HSE predicts that Na3AlF6 in I4/mmm has a calculated smallest direct gap of 7.371 eV. GGA-PBEsol gives In4Al2NAs5 in P3m1 (-1% biaxial strain in the (0001) plane) a volume of 23.7 Å³ per atom. HSE predicts that BaLi2GeS4 in P-42_1m, tetragonal has a calculated band gap of 0.00 eV. Experimentally, BaLi2GeS4 (I-42m) has a band gap of 3.66 eV (powder). PBEsol+DMFT gives NbZr3Se5Te3 in P3m1, trigonal a largest lasting moment of a d shell in the paramagnet of 0.362 μB, a largest instantaneous moment of a d shell of 1.747 μB and a mass enhancement of the quasiparticles of 1.195.